ZrSnSe4, free-standing 2D crystal, +1.2% uniaxial strain in its plane, at right angles to a shortest lattice vector; PBEsol; density of states within about 0.2 eV of the Fermi level: 0.209 states/eV per atom
InGaSe3 (I4/mcm); PBEsol; density of states within about 0.2 eV of the Fermi level: 0.554 states/eV per atom
FeCo2Si6 (P-3m1); PBE; density of states within about 0.2 eV of the Fermi level: 0.520 states/eV per atom
A15 V3Co, -0.8% biaxial strain in the (001) plane; PBEsol (remark: doubtful); density of states within about 0.2 eV of the Fermi level: 0.757 states/eV per atom
CuCd (Pm-3m); r2SCAN; density of states within about 0.2 eV of the Fermi level: 0.248 states/eV per atom; mean Fermi velocity: 14.54 10⁵ m/s
In2SbBi (P4mm); LDA; density of states within about 0.2 eV of the Fermi level: 0.291 states/eV per atom; mean Fermi velocity: 6.439 10⁵ m/s
AlW (Cmmm); PBEsol; density of states within about 0.2 eV of the Fermi level: 0.470 states/eV per atom; mean Fermi velocity: 7.236 10⁵ m/s
YFe2Si2 (I4/mmm); r²SCAN+rVV10; density of states within about 0.2 eV of the Fermi level: 0.760 states/eV per atom
HfTaMoC3 (P3m1); r2SCAN; density of states within about 0.2 eV of the Fermi level: 0.388 states/eV per atom
NiSn (Pnma), -1.5% uniaxial strain along [001]; PBEsol; density of states within about 0.2 eV of the Fermi level: 0.289 states/eV per atom; energy relative to the unstrained cell: 0.495 meV/atom; uniaxial stress, positive in tension: -0.636 GPa
HfWO4 (P4/mmm), +1% biaxial strain in the (110) plane; RPBE; density of states within about 0.2 eV of the Fermi level: 0.848 states/eV per atom; energy relative to the unstrained cell: 3.110 meV/atom; mean in-plane stress, positive in tension: 5.272 GPa
TaSbS5 (I4mm); PBE; density of states within about 0.2 eV of the Fermi level: 0.444 states/eV per atom
NbV2MoS6 (R3), +1.5% biaxial strain in the (0001) plane; PBEsol; density of states within about 0.2 eV of the Fermi level: 0.654 states/eV per atom; spin polarisation near the Fermi level: 22.69 %; largest spin moment on one atom: 0.703 μB; energy relative to the unstrained cell: 1.608 meV/atom; mean in-plane stress, positive in tension: 1.314 GPa
CoNiSi2 (Pmn21); PBE; density of states within about 0.2 eV of the Fermi level: 0.352 states/eV per atom
Cr3Fe3Ga2C2 (P-4m2); r2SCAN; density of states within about 0.2 eV of the Fermi level: 0.770 states/eV per atom; spin polarisation near the Fermi level: -23.60 %; largest spin moment on one atom: 2.267 μB
TaCrN2 (P4/mmm); r2SCAN; density of states within about 0.2 eV of the Fermi level: 0.361 states/eV per atom; mean Fermi velocity: 6.934 10⁵ m/s; spin polarisation near the Fermi level: 22.99 %; largest spin moment on one atom: 2.801 μB
rock-salt HfN (Fm-3m); PBE; density of states within about 0.2 eV of the Fermi level: 0.307 states/eV per atom; mean Fermi velocity: 10.73 10⁵ m/s; shear modulus (Hill average): 162.6 GPa; Young's modulus (Hill average): 406.3 GPa; elastic constant C11: 586.2 GPa; elastic constant C12: 112.5 GPa; vs lab value: shear modulus 202 GPa (cubic), Young's modulus 530 GPa (fcc), C11 679 GPa (295 K, neutron scattering), C12 119 GPa (295 K, neutron scattering)
NbMoO4 (Cmmm); r²SCAN+D3(BJ); density of states within about 0.2 eV of the Fermi level: 0.566 states/eV per atom
Ta2NbSi6 (C222), +2.4% uniaxial strain along [010], other dimensions held; r2SCAN; density of states within about 0.2 eV of the Fermi level: 0.319 states/eV per atom
GeSb2Se4 (R-3m); r2SCAN; density of states within about 0.2 eV of the Fermi level: 0.345 states/eV per atom
Mg2Co3Cu3C2 (P-4m2); r2SCAN (remark: doubtful: a missing or small moment may come from starting with too little spin, or none); density of states within about 0.2 eV of the Fermi level: 0.536 states/eV per atom
Ti3Nb (Pm-3m); rev-vdW-DF2; density of states within about 0.2 eV of the Fermi level: 1.580 states/eV per atom; mean Fermi velocity: 3.477 10⁵ m/s
C15 LaIr2; PBE (remark: doubtful); density of states within about 0.2 eV of the Fermi level: 0.552 states/eV per atom
TiVP2S6, free-standing 2D crystal, -0.8% biaxial strain in its plane; LDA; density of states within about 0.2 eV of the Fermi level: 0.333 states/eV per atom; spin polarisation near the Fermi level: -95.00 %; largest spin moment on one atom: 1.305 μB; energy relative to the unstrained cell: 1.180 meV/atom; mean in-plane stress, positive in tension: -0.734 N/m
PdSn4 (Ccce); WC (remark: doubtful); density of states within about 0.2 eV of the Fermi level: 0.336 states/eV per atom
CoCuAl (P3m1); PBEsol; density of states within about 0.2 eV of the Fermi level: 0.860 states/eV per atom; mean Fermi velocity: 2.594 10⁵ m/s; spin polarisation near the Fermi level: -47.72 %; shear modulus (Hill average): 59.78 GPa; Young's modulus (Hill average): 158.1 GPa; elastic constant C11: 244.5 GPa
AuCu I; PBE; density of states within about 0.2 eV of the Fermi level: 0.313 states/eV per atom; Drude plasma energy (mean over directions): 8.248 eV; Drude plasma energy (in the basal plane): 8.303 eV; Drude plasma energy (along c): 8.137 eV; resistivity times mean free path, ρλ (mean over directions): 8.335 10⁻¹⁶ Ω m²; resistivity times mean free path, ρλ (in the basal plane): 7.982 10⁻¹⁶ Ω m²
YTe (P63/mmc); PW91; density of states within about 0.2 eV of the Fermi level: 0.748 states/eV per atom; mean Fermi velocity: 3.614 10⁵ m/s
NbMo (Cmmm), -1% biaxial strain in the (001) plane; LDA; density of states within about 0.2 eV of the Fermi level: 0.576 states/eV per atom; mean Fermi velocity: 8.281 10⁵ m/s; energy relative to the unstrained cell: 3.962 meV/atom; mean in-plane stress, positive in tension: -3.690 GPa
Pb2NbTiO6 (P4/mmm), +1.2% biaxial strain in the (110) plane; LDA (remark: doubtful: the k-mesh, or the interpolation on it, may be too coarse); density of states within about 0.2 eV of the Fermi level: 0.231 states/eV per atom
ordered Hf0.5Ti0.5Si (Cmmm); PBE; density of states within about 0.2 eV of the Fermi level: 0.533 states/eV per atom
Ge3C (P-4m2); MS2 (remark: doubtful); density of states within about 0.2 eV of the Fermi level: 0.071 states/eV per atom